orthorhombic Cu2WTe2Se2 in Fmm2 by r2SCAN meta-GGA → mean atomic volume 27 A^3/atom
Hf2GeSeS4 in R3m, start: r²SCAN by GW (G0W0 from r2SCAN) → calculated bandgap 1.5 eV
rhombohedral Cs4Zn5W6O25 in R3 by r2SCAN meta-GGA → mean atomic volume 20 A^3/atom
tetragonal Mn2AsTe in I-42d by r2SCAN meta-GGA → bulk modulus B 51 GPa
orthorhombic Y3Cu4Si4 (114) in Immm by r2SCAN meta-GGA → surface formation energy 1.5 J m⁻²
LaPa3N4 in P4/nmm, (001) surface by r2SCAN meta-GGA → surface formation energy 0.3 J m⁻²
tetragonal TiV4O5 in I4/m by r2SCAN+U → calculated direct band gap 0.99 eV
cubic Y2O3 in Pn-3m by r2SCAN meta-GGA → bulk modulus B 144 GPa; vs experimental value: Y2O3 (Ia-3): bulk modulus 146 GPa (powder, equation of state)
tetragonal Mo7MnGe8Si8 in I4mm by r2SCAN meta-GGA → ΔHf -0.2 eV per atom
trigonal CdGa32Al3N36 in P3m1, neutral N vacancy (V_N), μ_N at the N-rich limit by r2SCAN meta-GGA → ΔEf 0.5 eV
tetragonal Zn3H2O2 in P-4m2 by r2SCAN meta-GGA → bulk modulus B 32 GPa
cubic NaLi3Mg4Sb4 in P-43m, H interstitial (H_i) by r2SCAN+rVV10 → Eb of one added H atom -1.51 eV, excess volume of the cell with one added H atom over the pristine cell 11.7 Å3, change in total magnetic moment of the cell on adding one H atom 0.89 Bohr magnetons
orthorhombic K3TiS3 in Cmce by r2SCAN meta-GGA → shear elastic modulus 9 GPa, Young's modulus 25 GPa
cubic RuO4 in I-43m by DFT (PBEsol) → total magnetic moment per atom 0.0 μB/atom
Fe2Mo3O12 in P-1 by r2SCAN+U+rVV10 → total magnetic moment per atom 0.0 μB/atom
Zr2Ni6Rh in C2/m, (11-1) surface by r2SCAN meta-GGA → surface formation energy 2.3 J m⁻²
cubic SrPbSe2 in Fd-3m, Na incorporated on the Sr sublattice (Na_Sr) by r2SCAN, against HSE06's band edges (remark: with a trapped carrier that spread in a larger cell) → donor ionization energy ΔED from the conduction band edge 2.51 eV, acceptor level above the VBM 0.25 eV, deepest defect energy level (above the VBM or below the CBM, whichever is closer) 0.25 eV
rhombohedral NaLiPt4Al8 in R-3m by r2SCAN meta-GGA → bulk modulus B 66 GPa
monoclinic CaLa5Si12ON21 in Cm by HSE06 hybrid DFT → ΔHf -1.5 eV per atom
Cs10Mg7Zn3As10 in C222 by r2SCAN meta-GGA → D_calc 4.48 g/cm3, energy relative to competing phases 10 meV per atom, energy of cohesion 2.47 eV per atom
orthorhombic Pd9Au2Hg2InSb2 (010) in Cmmm by RPBE (remark: on (010), nearest to Au) → DFT-RPBE O2 dissociation barrier starting from the gas-phase molecule 1.41 eV, O2 dissociation TS energy (RPBE) 1.41 eV, RPBE dissociative adsorption energy of O2 (adjacent fragments) 0.87 eV
Mg6Sn7O20 in P-1 by r2SCAN meta-GGA → total magnetic moment per atom 0.0 μB/atom
tetragonal Nd8Ni4O17 in I4_1/amd by r2SCAN+U → ΔHf -2.9 eV per atom
monoclinic Tl4TiS4 in P2_1/c by r2SCAN meta-GGA → ε_elec from r2SCAN 7.26